Computed values

r2SCAN meta-GGA predicts that WMo2N3 (P63/mcm, hexagonal) has a volume of 10.0 Å³/atom.
r2SCAN meta-GGA gives MgCr3Se4 (Pm-3m, cubic) (remark: the magnetic order is undecided) a largest atomic moment of 3.67 μB, a magnetisation of 0.30 T, a size of the spin polarisation at Fermi level of 34 % and a lead of parallel spins over the best other order of -3 meV per magnetic atom.
r2SCAN+rVV10 predicts that Mn2GeSe5 (P-1) has a largest atomic moment of 3.95 μB, a magnetisation of 0.52 T, a size of the spin polarisation at Fermi level of 88 % and a lead of parallel spins over the best other order of 20 meV per magnetic atom.
r2SCAN meta-GGA predicts that Sc4B (I4/mmm, tetragonal) has a volume of 22.2 Å³/atom.
r2SCAN+rVV10 predicts that SnSbTe (P-3m1, trigonal) has a formation energy of -0.15 eV/atom.
r2SCAN meta-GGA gives Co3Ni4 (Immm, orthorhombic) a density of 9.20 g/cm³, an energy above competing phases of 9 meV/atom, a cohesive energy of 4.70 eV/atom and a states at Fermi level of 0.66 per eV per atom.
r2SCAN+rVV10 gives InMoO6 (P21/m) a formation energy of -1.61 eV/atom.
r2SCAN+rVV10 predicts that Mg2CrBi (I4/mmm, tetragonal) has a formation energy of 0.07 eV/atom.
r2SCAN meta-GGA predicts that Ca4Ga5As (P-3m1) has a volume of 23.3 Å³/atom.
r2SCAN+rVV10 predicts that Ta2SiO7 (Cmmm, orthorhombic) has a magnetic moment of 0.00 μB/atom.
r2SCAN meta-GGA predicts that a (211)-oriented Mn2Be surface (I4/mcm, tetragonal) has a work function of 4.33 eV.
r2SCAN+U+rVV10 predicts that tungsten oxydichloride (C2/m, monoclinic) has a volume of 19.8 Å³/atom.
r2SCAN meta-GGA gives V3MnNi8 (Fmmm, orthorhombic) a formation energy of -0.19 eV/atom.
r2SCAN meta-GGA predicts that CaAlO2 (P21/c) has a magnetic moment of 0.00 μB/atom.
r2SCAN+rVV10 predicts that Sr3SnN (Pm-3m, cubic) has a volume of 28.3 Å³/atom.
r2SCAN+rVV10 gives Zn2In2S5 (Cm, monoclinic) (non-spin-polarized) a volume of 21.2 Å³/atom. Experimentally, Zn2In2S5 (R3m) has a volume of 22.00 Å³/atom (diffraction).
r2SCANh predicts that NaCaAlIrO6 (P4/n, tetragonal) has a largest atomic moment of 1.08 μB, a magnetisation of 0.00 T and a lead of parallel spins over the best other order of -93 meV per magnetic atom.
r2SCAN meta-GGA gives BaCaPb2Sn2 (R-3m, rhombohedral) a bulk modulus of 36 GPa.
r2SCAN+rVV10 predicts that Rb3CaY3Te7 (R3m, rhombohedral) (remark: the crystal is unstable) has an energy to give off solid Te of 3.09 eV per Te atom.
r2SCAN meta-GGA predicts that Co3Ga2Al2 (R-3m, rhombohedral) has a volume of 12.9 Å³/atom.
r2SCAN+rVV10 gives Sn3SbAs (C2/c, monoclinic) a density of 6.77 g/cm³, an energy above competing phases of 28 meV/atom, a cohesive energy of 3.27 eV/atom and a states at Fermi level of 0.32 per eV per atom.
r2SCAN meta-GGA gives K4CaAl2H12 (R-3m) a volume of 13.5 Å³/atom.
HSE06 hybrid DFT gives InGa3N4 (I-42m) a computed least direct gap of 2.15 eV. When In0.25Ga0.75N (alloy, wurtzite, P63mc) is measured, the band gap is 2.71 eV (film, spectroscopic ellipsometry).
r2SCAN+U+rVV10 predicts that CuWO3F2 (P21/m, monoclinic) has a formation energy of -2.07 eV/atom.